Computed values

We ran HSE06 on tetragonal CuZn₂AlS₄ (I4̄2m, tetragonal) and found that its calculated E_g is 3.02 eV.
When tetragonal VOF₂ (vanadium(IV) oxyfluoride) (I4cm, tetragonal) is calculated with PBE0, the calculated E_g is 4.78 eV.
When monoclinic Ga₂AlTe₃ (C2/m, monoclinic) is calculated with HSE06, the calculated E_g is 1.94 eV.
When Nd3Cu3Sb4 (I-43d) is calculated with DD-r2SCANH (remark: 4f levels left out), the calculated E_g is 0.45 eV.
We ran HSE06 on matlockite-type BaBrF (P4/nmm) and found that its calculated E_g is 6.07 eV. In the lab, it shows an optical gap of 7.6 eV (excitation spectrum threshold).
We ran HSE06 on monoclinic Tl₂Cd₂TeO₆ (C2/m, monoclinic) and found that its calculated E_g is 2.23 eV.
When tetragonal CdBeSi₂N₄ (I4̄, tetragonal) is calculated with HSE06, the calculated E_g is 4.40 eV.
When rhombohedral AlS (aluminium monosulfide) (R3m, rhombohedral) is calculated with HSE06, the calculated E_g is 2.23 eV.
We ran HSE06 on orthorhombic Sr₂CaWO₆ (Pmmn, orthorhombic) and found that its calculated E_g is 4.32 eV. In the lab, Sr2CaWO6 (double perovskite, P21/c) shows a band gap of 3.51 eV (powder, optical gap quoted from earlier work).
When LiCoPO4 (Cc) is calculated with r2SCAN+U, the calculated E_g is 4.15 eV. As measured, LiCoPO4 (Pnma) has an optical gap of 4.6 eV (powder, main absorption edge in diffuse reflectance).
We ran HSE06 on trigonal K₃NdSb₂O₆ (P3̄m1, trigonal) (remark: 4f levels left out) and found that its calculated E_g is 3.93 eV.
We ran HSE06 on orthorhombic CaHf₄N₆ (Cmcm, orthorhombic) and found that its calculated E_g is 1.60 eV.
When rhombohedral CaGeO₃ (calcium metagermanate) (R3̄, rhombohedral) is calculated with HSE06, the calculated E_g is 5.78 eV.
When monoclinic NdScI₃ (C2/m, monoclinic) is calculated with DD-r2SCANH (remark: 4f levels left out), the calculated E_g is 0.98 eV.
When wurtzite AlN (P63mc) is calculated with GW (G0W0@r2SCAN), the calculated E_g is 6.37 eV. Measurements on AlN (P63mc) find a band gap of 6.2 eV (wurtzite, 300 K, direct).
We ran HSE06 on monoclinic Al₄SiO₈ (C2/m, monoclinic) and found that its calculated E_g is 6.68 eV. Experiment gives Al4SiO8 (mullite, Pbam) a band gap of 7.7 eV (single crystal, electron energy loss).
We ran HSE06 on monoclinic InGeO₃ (C2/m, monoclinic) and found that its calculated E_g is 4.05 eV.
We ran r2SCAN on LiPrTe (P4/nmm) (remark: 4f levels left out) and found that its calculated E_g is 0.00 eV.
We ran r2SCAN on Ca2MnGaO5 (Pnma) and found that its calculated E_g is 0.00 eV.
When α-NaVO3 (C2/c) is calculated with r2SCAN, the calculated E_g is 3.62 eV. As measured, NaVO3 (C2/c) has a band gap of 3.1 eV (powder, 295 K, diffuse reflectance).
When monoclinic Na₂ZrTe₃ (C2/m, monoclinic) is calculated with HSE06, the calculated E_g is 1.34 eV.
When monoclinic CaFeF₅ (P2₁/c, monoclinic) is calculated with HSE06, the calculated E_g is 5.10 eV.
When monoclinic BeSnAsP (Cc, monoclinic) is calculated with HSE06, the calculated E_g is 1.37 eV.
We ran HSE06 on monoclinic BiAuO₂ (P2₁/m, monoclinic) and found that its calculated E_g is 2.02 eV.
When Al(IO3)3 (P63) is calculated with HSE06, the calculated E_g is 4.94 eV.
We ran HSE06 on Cd5SeS4 (R3m) and found that its calculated E_g is 1.69 eV.
We ran HSE06 on Cr8O21 (P-1) and found that its calculated E_g is 2.50 eV.
When tetragonal Al₂SbSe₄ (P4/nnc, tetragonal) is calculated with HSE06+D3, the calculated E_g is 2.72 eV.
When orthorhombic GeSb₂O₅ (Cmc2₁, orthorhombic) is calculated with HSE06, the calculated E_g is 3.64 eV.
When BaTi4O9 (Pmmn) is calculated with DD-RSH-CAM with spin-orbit coupling, the calculated E_g is 5.61 eV. As measured, it has a band gap of 3.7 eV.
We ran an optimally tuned hybrid on cubic KAlO₂ (potassium metaaluminate) (Fd3̄m, cubic) and found that its calculated E_g is 6.47 eV.
When Co2Pd (Pnma) is calculated with r2SCAN, the calculated E_g is 0.00 eV.